First-principles data

Experimentally, Ni3P (I-4) has a bulk modulus of 195 GPa (295 K, synchrotron XRD in a diamond anvil cell with neon). Within HSEsol, Ni3P (I-4) is found to have a bulk modulus K of 224 GPa.